Simulation summary

Q: What does PBE+D3(BJ) give for tungsten triselenide in P4̄2₁m, tetragonal (+0.8% biaxial strain in the (001) plane)?
A: The mean atomic volume is 34.0 Å³ per atom.

Task: estimate the EAM (force field) result for the Co-Cu compound CoCu₂ in Fm3̄m, cubic.
Answer: mean atomic volume 14.2 Å³ per atom

Q: What does Stillinger-Weber (force field) give for ZnCdSSe in Pm, monoclinic (+2% uniaxial strain along [010])?
A: The mean atomic volume is 23.9 Å³ per atom.

Measurements on La2O3 (Ia-3) find a volume of 18.62 Å³/atom (diffraction).
Q: What does r2SCAN+D4 give for A-lanthanum oxide?
A: The mean atomic volume is 16.2 Å³ per atom.

Q: What does PET-OMat-S (machine-learned potential) give for Ga₂AlAs₂Sb in P3m1, trigonal (+1% uniaxial strain along [11-20])?
A: The mean atomic volume is 25.9 Å³ per atom.

As measured, Cu (Fm-3m) at ambient pressure has a volume of 11.79 Å³/atom (293 K, diffraction).
Task: estimate the PBEsol result for Cu in Fm-3m (at 16 GPa).
Answer: mean atomic volume 10.5 Å³ per atom

Task: estimate the LAK result for PbSnPSb in R3m, rhombohedral.
Answer: mean atomic volume 35.6 Å³ per atom

Task: estimate the SevenNet-l3i5 (machine-learned potential) result for Pb₂ZrHfO₆ (lead zirconium hafnium oxide) in Pmm2, orthorhombic.
Answer: mean atomic volume 14.9 Å³ per atom